{"compound": "intermetallic Zr₂Pd₃", "space_group": "Cmcm", "method": "DFT-r2SCAN", "shear modulus of elasticity [GPa]": 42.9, "Young modulus [GPa]": 118, "Poisson's ratio": 0.37, "crystal density [g/cm^3]": 9.37, "bulk modulus under hydrostatic loading [GPa]": 151, "universal anisotropy factor A_U": 0.70}
{"compound": "C₁₈H₁₁F₅", "space_group": "P-1", "method": "r²SCAN+rVV10", "E_form [eV atom⁻¹]": -0.26}
{"compound": "intermetallic HfNiZn₂", "space_group": "Cmcm", "method": "DFT-r2SCAN", "K_0 [GPa]": 140}
{"compound": "europium(II) iodide (EuI₂)", "space_group": "P2₁/c", "method": "r²SCAN+rVV10", "average volume per atom [Å^3/atom]": 39.8, "observed": "volume = 41.04 Å³/atom (diffraction)"}
{"compound": "intermetallic LaIrSn₃", "space_group": "Pmn2₁", "method": "DFT-r2SCAN", "5d orbital population per La atom (occupied states)": 2.2, "occupied La 5d band center relative to the Fermi level [eV]": -2.43, "4f orbital population per La atom (occupied states)": 0.2, "occupied La 4f band center relative to the Fermi level [eV]": -1.36, "5d orbital population per Ir atom (occupied states)": 8.2, "occupied Ir 5d band center relative to the Fermi level [eV]": -2.70}
{"compound": "intermetallic Ca₂AgSn₃", "space_group": "Cm", "method": "DFT-r2SCAN", "4d orbital population per Ag atom (occupied states)": 9.8, "occupied Ag 4d band center relative to the Fermi level [eV]": -5.24, "5s orbital population per Sn atom (occupied states)": 1.6, "occupied Sn 5s band center relative to the Fermi level [eV]": -7.49, "5p orbital population per Sn atom (occupied states)": 3.2, "occupied Sn 5p band center relative to the Fermi level [eV]": -2.78}
{"compound": "K3VCl6", "space_group": "P21/c", "method": "r²SCAN+U+rVV10", "average K Bader charge [e]": 0.86, "average V Bader charge [e]": 1.81, "average Cl Bader charge [e]": -0.73}
{"compound": "UReB4", "space_group": "Pbam", "method": "DFT-r2SCAN", "N(E_F) including spin-orbit coupling [per eV per atom]": 0.39}